Calculated properties

Zr2HfCN2 in No. 107, biaxially strained by +2.4% in the (001) plane by DFT-PBE → lattice parameter a 3.337 Å, unit cell dimension c 13.77 Å, density 8.688 g/cm^3, average nearest-neighbor distance ⟨dNN⟩ 2.280 Å, minimum first-shell coordination distance d_min of Zr 2.288 Å, longest Zr–neighbour distance in the first coordination sphere 2.361 Å
NiPtCo2Si4 in No. 6 by DFT-r2SCAN → minimum first-shell coordination distance d_min of Ni 2.325 Å, longest Ni–neighbour distance in the first coordination sphere 2.819 Å
WSSe, atomically thin sheet by CHGNet 0.3.0 (machine-learned potential) (remark: without LO-TO splitting) → highest Γ-point phonon frequency 392 1/cm
Mg2KRbF6 in No. 225 by HSE06@PBE → calculated Eg^dir 9.590 eV
Ruddlesden–Popper TiLaKO4 by DFT-HSE06 → calculated band gap Eg 4.12 eV [experiment: band gap = 4.09 eV (powder)]
TiO2 in No. 136, at the lattice parameters of GeO2 by DFT-PBEsol → CBM effective mass 0.75 m_0 [experiment: unstrained TiO2 (anatase, I41/amd): electron mass = 1 m_e (approximate)]
metacinnabar (HgS) by PBE+D4 (remark: without LO-TO splitting) → highest Γ-point phonon frequency 167 1/cm [experiment: HgS (F-43m): highest zone-centre phonon = 177 cm⁻¹ (film, optical spectra)]
GaPtCa in No. 62, uniaxial strain ∥ [100]: -2% by DFT-r2SCAN → lattice parameter a 6.951 Å, b lattice parameter 4.447 Å, unit cell dimension c 7.627 Å, density 8.589 g/cm^3, average nearest-neighbor distance ⟨dNN⟩ 2.713 Å, minimum first-shell coordination distance d_min of Pt 2.591 Å [experiment: GaPtCa (Pnma): a = 7.184, b = 4.429, c = 7.595 Å (diffraction, on the paper's own axes)]